Simulation summary

[GGA-PBEsol] zinc-blende BeS [F-43m], at 6 GPa: mean atomic volume = 13.5 Å³ per atom
[LDA] ScAl2N3 [I-4m2]: mean atomic volume = 11.3 Å³ per atom
[PET-MAD-S 1.6 (machine-learned potential)] zincblende cadmium selenide [F-43m], (001) plane strained biaxially by +1.6%: mean atomic volume = 29.1 Å³ per atom; vs lab value: unstrained CdSe (P63mc): volume 28.05 Å³/atom (diffraction)
[PET-OMAD-S+D3(BJ) (machine-learned potential)] rock-salt NaF [Fm-3m]: mean atomic volume = 12.0 Å³ per atom; vs lab value: volume 12.49 Å³/atom (341 K, diffraction)
[PET-MAD-S 1.6 (machine-learned potential)] Sr2ZnAs2 [I4/mmm]: mean atomic volume = 31.7 Å³ per atom
[rev-vdW-DF2] InAlO3 [R3m], (0001) plane strained biaxially by -1.5%: mean atomic volume = 10.9 Å³ per atom
[GGA-PBE] NiB [Cmcm]: mean atomic volume = 8.1 Å³ per atom; vs lab value: volume 8.02 Å³/atom (diffraction)
[PET-OMAD-S (machine-learned potential)] LaPbTe2 [P4/mmm]: mean atomic volume = 33.3 Å³ per atom
[GGA-PBEsol] Ga3AlSb4 [R3m]: mean atomic volume = 28.8 Å³ per atom
[LDA] MgHg [Pm-3m]: mean atomic volume = 19.6 Å³ per atom; vs lab value: volume 20.35 Å³/atom (diffraction)
[r²SCAN] lead titanate [P4mm]: mean atomic volume = 12.9 Å³ per atom; vs lab value: volume 12.63 Å³/atom (diffraction)
[PET-OMAD-S (machine-learned potential)] TaNbAg2 [P4/mmm]: mean atomic volume = 16.8 Å³ per atom
[PET-OMAD-S (machine-learned potential)] Al2S3 [Cc]: mean atomic volume = 21.2 Å³ per atom
[GGA-PBE] ZrTaB2 [P4/mmm]: mean atomic volume = 13.2 Å³ per atom
[MACE-MPA-0 (machine-learned potential)] MoTaCN [P4/mmm]: mean atomic volume = 10.5 Å³ per atom
[GGA-PBEsol] PdNiSi4 [R-3m]: mean atomic volume = 14.5 Å³ per atom
[GGA-PBEsol] rocksalt lithium fluoride, uniaxially strained by +1.5% along [001]: mean atomic volume = 8.1 Å³ per atom; vs lab value: unstrained LiF (Fm-3m): volume 8.17 Å³/atom (diffraction)
[PET-OMAD-S (machine-learned potential)] Mg3ZnO4 [Pm-3m]: mean atomic volume = 9.5 Å³ per atom
[LDA] Ca2ZnN2 [I4/mmm]: mean atomic volume = 15.1 Å³ per atom; vs lab value: volume 16.26 Å³/atom (diffraction)
[GGA-PBE] SrZn2Sb2 [P-3m1]: mean atomic volume = 27.9 Å³ per atom; vs lab value: volume 27.06 Å³/atom (diffraction)
[PET-OMAD-S (machine-learned potential)] BaAuSF [P4/nmm]: mean atomic volume = 20.1 Å³ per atom
[PET-OMAD-S (machine-learned potential)] B20 osmium monosilicide: mean atomic volume = 13.3 Å³ per atom; vs lab value: volume 13.22 Å³/atom (diffraction)
[GGA-PBEsol] rocksalt barium oxide [Fm-3m], under 1.5 GPa pressure: mean atomic volume = 20.3 Å³ per atom
[GGA-PBE] C15 HfZn2 [Fd-3m]: mean atomic volume = 16.3 Å³ per atom; vs lab value: volume 16.34 Å³/atom (diffraction)
[PET-MAD-S 1.6 (machine-learned potential)] CaZn2P2 [P-3m1]: mean atomic volume = 19.0 Å³ per atom; vs lab value: volume 19.31 Å³/atom (diffraction)
[GGA-PBE] cubic zinc telluride: mean atomic volume = 29.3 Å³ per atom; vs lab value: volume 28.08 Å³/atom (diffraction)
[MACE-MPA-0 (machine-learned potential)] CaCN2 [R-3m]: mean atomic volume = 15.1 Å³ per atom; vs lab value: volume 14.54 Å³/atom (diffraction)
[PET-OMat-S (machine-learned potential)] ZnSe [P63/mmc]: mean atomic volume = 19.6 Å³ per atom; vs lab value: ZnSe (F-43m): volume 22.55 Å³/atom (diffraction)
[LDA] L21 NbRu2Al: mean atomic volume = 14.1 Å³ per atom; vs lab value: volume 14.43 Å³/atom (diffraction)
[LDA] sodium iron arsenide [P4/nmm]: mean atomic volume = 16.4 Å³ per atom
[GGA-PBEsol] AlB2-type titanium diboride [P6/mmm]: mean atomic volume = 8.4 Å³ per atom; vs lab value: volume 8.59 Å³/atom (diffraction)
[PET-OMAD-S (machine-learned potential)] Sr3CdO4 [Pm-3m]: mean atomic volume = 15.8 Å³ per atom